Sr3GaAl in Pmmn, no. 59 by r2SCAN -> magnetic moment 0.00 μB per atom
Ba2CaZn2 in P4/mbm by r2SCAN -> magnetic moment 0.00 μB per atom
Ba3PtN in P2_1/m, no. 11 by r2SCAN+rVV10 -> magnetic moment 0.00 μB per atom
USeS in Pnma, no. 62 by r2SCAN -> magnetic moment 0.67 μB per atom; vs observed: net moment 0.363 μB/atom (at 2 K, by SQUID magnetometry, on a single crystal)
Ba6Pt2AuN in R3, no. 146 by r2SCAN -> magnetic moment 0.03 μB per atom
Ba5Bi2P in Pnma, no. 62 by r2SCAN+rVV10 -> magnetic moment 0.00 μB per atom
hexavanadium tridecaoxide in Cm, no. 8 by r2SCAN+U -> magnetic moment 0.21 μB per atom
Zr4PtGa in P4/mcc, no. 124 by r2SCAN -> magnetic moment 0.00 μB per atom
spinel zinc iron oxide in Fd-3m, no. 227 by B3LYP (remark: in its own antiferromagnetic order) -> magnetic moment 0.00 μB per atom
K3CeCd2O6 in C2/m, no. 12 by r2SCAN -> magnetic moment 0.08 μB per atom
MnCo in Pm-3m by r2SCAN -> magnetic moment 2.02 μB per atom
cubic GaMo4Se8 by r2SCAN -> magnetic moment 0.08 μB per atom
Y4PtAuSe2 in P2/m, no. 10 by r2SCAN+rVV10 -> magnetic moment 0.00 μB per atom
Y6Al3O in Cmc2_1, no. 36 by r2SCAN -> magnetic moment 0.00 μB per atom
Sr2Cu in Pnma, no. 62 by r2SCAN+rVV10 -> magnetic moment 0.00 μB per atom
Cs12PaO7 in R-3 by r2SCAN+rVV10 -> magnetic moment 0.00 μB per atom
Ba12PtAg6 in R-3, no. 148 by r2SCAN -> magnetic moment 0.00 μB per atom
Zn2OsCl8 in P-1, no. 2 by r2SCAN+rVV10 -> magnetic moment 0.00 μB per atom
Ba2MgPd in R3m, no. 160 by r2SCAN+rVV10 -> magnetic moment 0.00 μB per atom
Ag2Fe2Cl7 in P2_1, no. 4 by r2SCAN+U+rVV10 -> magnetic moment 0.09 μB per atom
pyrochlore Cd2Re2O7 by vdW-DF3-opt2 -> magnetic moment 0.00 μB per atom
YMn3Ni2 in Amm2, no. 38 by r2SCAN -> magnetic moment 0.00 μB per atom
Sr5Ge2Bi in I4/mcm, no. 140 by r2SCAN -> magnetic moment 0.00 μB per atom
Cs3Ca2Cl6 in I4/mmm by r2SCAN+rVV10 -> magnetic moment 0.00 μB per atom
Ba5P3 in P6_3/mcm, no. 193 by r2SCAN+rVV10 -> magnetic moment 0.00 μB per atom
CsPu3O9 in Cmmm, no. 65 by r2SCAN -> magnetic moment 0.00 μB per atom
Sr5Ge2As in I4/mcm by r2SCAN -> magnetic moment 0.00 μB per atom
Ti4O7 in P-1 by HSE06+D3 -> magnetic moment 0.09 μB per atom
Mn3As in I4/mmm by r2SCAN -> magnetic moment 0.66 μB per atom
CsK2O in P-1, no. 2 by r2SCAN+rVV10 -> magnetic moment 0.00 μB per atom
Cr3Ni4Rh4 in Immm by r2SCAN -> magnetic moment 0.21 μB per atom
hcp dysprosium in P6_3/mmc, no. 194 by r2SCAN+rVV10 (remark: 4f moments left out) -> magnetic moment 0.59 μB per atom; vs observed: saturation moment per atom 10.33 μB (low-temperature saturation magnetization)